First-principles data

| formula | space group | case | functional | remark | mean atomic volume [Å³ per atom] | expt. |
|---|---|---|---|---|---|---|
| ZnCd2S2Se | P3m1, trigonal | - | PET-OMat-S (machine-learned potential) | - | 25.3 | - |
| CO2 | Fm-3m, cubic | - | SevenNet-l3i5 (machine-learned potential) | - | 7.4 | CO2 (Pa-3): volume = 14.82 Å³/atom (150 K, diffraction) |
| MoPtNiAl3 | Amm2 | - | r²SCAN | - | 13.8 | - |
| CSi3 | P-4m2, tetragonal | - | PBEsol | - | 14.5 | - |
| La2Sr3K2O7 | Immm, orthorhombic | -1.2% axial strain in the [100] direction | optB88-vdW | - | 18.5 | - |
| GaAlP2 | Cm | -2.25% uniaxial strain along [010] | GFN1-xTB (tight binding) | - | 21.7 | - |
| Ga2Ni7Ge2 | P-6m2, hexagonal | - | PBE | - | 12.5 | - |
| Nb2HfPb3O9 | Cmmm, orthorhombic | +0.5% isotropic strain within the (001) plane | r²SCAN | - | 13.7 | - |
| Pb2GeSe3 | P-3m1, trigonal | +0.5% isotropic strain within the (10-10) plane | MACE-MPA-0 (machine-learned potential) | - | 27.7 | - |
| MnGeN2 | P3m1 | - | SevenNet-0 (machine-learned potential) | not the ground state | 12.2 | - |
| RbLaRu2O6 | P4/mmm | - | MACE-MPA-0 (machine-learned potential) | - | 12.9 | - |
| SnGeSi8 | R3m, rhombohedral | - | rev-vdW-DF2 | - | 22.1 | - |
| Ga3Al2Sb5 | R3m | - | PBE | - | 30.1 | - |
| CdMgTe2 | P3m1, trigonal | - | PBE | - | 35.4 | - |
| MnFe2Ni5 | C222 | +1% biaxial strain in the (001) plane | PBEsol | - | 11.0 | - |
| MgLiAs | P4/nmm, tetragonal | - | PBEsol | - | 17.2 | - |
| PdPt2Ni | Pmmm | -2.4% uniaxial strain along [010] | LDA | doubtful | 13.5 | - |
| Ti2PbSrO6 | Imm2, orthorhombic | +3% axial strain in the [001] direction | r²SCAN | - | 12.5 | - |
| Cu3Ni2 | C2/m, monoclinic | +1.5% isotropic strain within the (100) plane | PET-MAD-S 1.6 (machine-learned potential) | - | 11.1 | - |
| AlCo2Ti | P4/mmm, tetragonal | - | SevenNet-l3i5 (machine-learned potential) | - | 12.5 | - |
| CrAu4 | I4/m | spins alternating (001) planes | PBE | - | 17.3 | - |
| CuSb4AlTe8 | C2/m, monoclinic | -2% axial strain in the [010] direction | LDA | - | 27.7 | - |
| O3-NaNiO2 | R-3m | at 5 GPa | PET-OMat-S (machine-learned potential) | - | 9.9 | NaNiO2 (C2/m) at ambient pressure: volume = 9.98 Å³/atom (diffraction) |
| Ta4Ni2Rb2O13 | C2/m, monoclinic | - | PBE+U | - | 14.4 | - |
| Nb4HfC5 | R-3m, rhombohedral | -1.2% isotropic strain within the (0001) plane | PBE | - | 11.3 | - |
| TiSiN2O | Cc, monoclinic | at a pressure of 8 GPa | r²SCAN | - | 12.5 | - |
| PtTe2 | P-3m1 | - | PBEsol | - | 24.3 | volume = 24.43 Å³/atom (diffraction) |
| SnZnN2 | P-6m2, hexagonal | - | vdW-DF-cx | - | 14.7 | - |
| Sn2GeSiO8 | P2/m, monoclinic | +1.5% isotropic strain within the (001) plane | MACE-MPA-0 (machine-learned potential) | - | 10.8 | - |
| Ga3Al2N5 | R3m, rhombohedral | - | PBEsol | - | 11.0 | - |
| elpasolite BiAgCs2Cl6 | - | - | CHGNet 0.3.0 (machine-learned potential) | - | 32.8 | volume = 31.43 Å³/atom (293 K, diffraction) |
| SnO | Fm-3m, cubic | - | rSCAN | - | 16.1 | SnO (P4/nmm): volume = 17.48 Å³/atom (diffraction) |